CdCrMnO4 (C2/c), +5.4% shear strain between [100] and [010] by AM05 => net magnetic moment μ 0.0 μB/atom
PdHgPb4 (I422), -1% uniaxial strain along [001] by r2SCAN => D(E) averaged from about 0.2 eV below to about 0.2 eV above EF 0.393 states/eV per atom, total energy per atom referenced to zero strain 0.416 meV per atom, σ_uniaxial (tensile > 0) -0.450 GPa
monoclinic KAu₃S₂ (C2/m), in the unit cell of RbAu₃S₂ by HSE06@PBE => computed VBM–CBM gap 2.1 eV
monoclinic Li₄CuCoO₄ (P2/m), -0.5% equibiaxial strain in (001) by PBE => maximum local spin moment 0.970 μ_B, total energy per atom referenced to zero strain 0.462 meV per atom, average in-plane stress (tensile positive) -1.179 GPa
orthorhombic Pb₃HfTi₂O₉ (Pmm2) by r2SCAN (remark: doubtful) => CBM effective mass 1.24 mₑ
tetragonal Mn (I4/mmm) by CHGNet 0.3.0 (machine-learned potential) => atomic volume 11 Å³ per atom [expt.: Mn (I-43m): volume = 12.20 Å³/atom (diffraction)]
orthorhombic Sn₂Si₃CGe₄ (Imm2) by PET-OMAD-S (machine-learned potential) => frequency of the lowest Γ-point optical mode (negative values denote imaginary frequencies) 27.43 1/cm
tetragonal SrFePbBi (I4/mmm) by PW91 (remark: not the ground state) => computed VBM–CBM gap 0.0 eV
tetragonal VTaO₄ (P-4m2) by r2SCAN => maximum local spin moment 1.875 μ_B
monoclinic Zn₂SnGeN₄ (Pc), uniaxial strain ε = -2% along [100] by PBEsol => cell parameter a 5.228 angstrom, unit-cell parameter b 6.617 angstrom, lattice parameter c 5.655 angstrom, density 6.419 g/cm3, mean NN distance 1.939 angstrom, shortest bond length from Ge to its first coordination sphere 1.851 angstrom
orthorhombic NbTi₃O₈ (Pmm2), +3% equibiaxial strain in (100) by MACE-MPA-0 (machine-learned potential) => total energy per atom referenced to zero strain 15.46 meV per atom, average in-plane stress (tensile positive) 4.475 GPa
Au2ClI (P3m1) by PBEsol => E_f 0.1 eV per atom
trigonal Ge₂Sc₂Te₅ (P-3m1) by rVV10 => E_f -0.7 eV per atom
α-berlinite (AlPO₄), +1.2% [1-100]/[11-20] shear strain by HSE06@PBE => computed VBM–CBM gap 7.5 eV [expt.: unstrained AlPO4 (phase not stated): optical gap = 8.1 eV]
orthorhombic Mo₂S₃Te (Imm2), uniaxial strain ε = -1.6% along [100] by PBE+D3(BJ) => computed VBM–CBM gap 0.2 eV
tetragonal SeO₂ (P4₃2₁2) by PBEsol => density 4.383 g/cm3, cell parameter a 4.909 angstrom, lattice parameter c 6.976 angstrom, mean bond length between the Se site and its 4 nearest neighbours 1.913 angstrom [expt.: SeO2 (selenolite, tetragonal, P42/mbc): density = 4.161 g/cm³ (299 K, X-ray diffraction)]